Computed values

HSE predicts that AgCuIn2Se4 in I-4, no. 82 has a calculated band gap of 0.8 eV. Measurements on AgCuIn2Se4 (alloy, I-42d) find a band gap of 1.14 eV (film, optical absorption).

PBEsol+DMFT predicts that GeSiTi in C2/c, no. 15 has a calculated band gap of 0.0 eV.

BEEF-vdW predicts that Se6SnTiZr in R3, no. 146 (keeping the HfZrSnSe6 lattice) (remark: doubtful: the gap is so narrow that the bands may be crossed or inverted) has a calculated band gap of 0.1 eV.

B3LYP gives CN6O in Pnma a calculated band gap of 5.3 eV.

r2SCAN+D3(BJ)-ATM predicts that MoP in P-6m2 (+0.75% shear strain between [11-20] and [1-100]) has a calculated band gap of 0.0 eV. When unstrained MoP (P-6m2) is measured, the band gap is 0 eV (a metal, no gap).

TM gives AlB4N5 in I-4m2 (at 2.5 GPa) a calculated band gap of 3.2 eV.

r²SCAN gives GaSe2Y in Pm, no. 6 (keeping the LaGaSe2 lattice) a calculated band gap of 0.9 eV.

PBE0+SOC predicts that IrNbPb in F-43m, no. 216 has a calculated band gap of 1.9 eV.

AM05 predicts that Ba5Ca in P4/mmm has a calculated band gap of 0.0 eV.

r²SCAN gives AlB2-type B2Ti (under uniaxial strain of -2.25% in the [11-20] direction, other dimensions fixed) a calculated band gap of 0.0 eV. In experiments on unstrained B2Ti (P6/mmm), the band gap is 0 eV (a metal, no gap).

HSE06+D3(BJ) predicts that STeW in R3m, no. 160 (biaxial ε∥ = -1%, (0001) plane) has a calculated band gap of 0.8 eV.

HSE gives CsZnSb in P63/mmc a calculated band gap of 1.1 eV.